Calculated properties

InPd4Sb3 (Imm2) | PET-MAD-S 1.6 (machine-learned potential) | average volume per atom 21 A^3/atom
Na1 Rh1 S2 (P-3m1) | r2SCAN | average volume per atom 18 A^3/atom
Mg2 Sc1 Y3 (P4/mmm) | PBEsol | average volume per atom 27 A^3/atom
Li2 S3 Sn1 (Cc) | SevenNet-0 (machine-learned potential) | average volume per atom 23 A^3/atom [lab value: Li2 S3 Sn1 (C2/c): volume = 18.06 Å³/atom (296 K, diffraction)]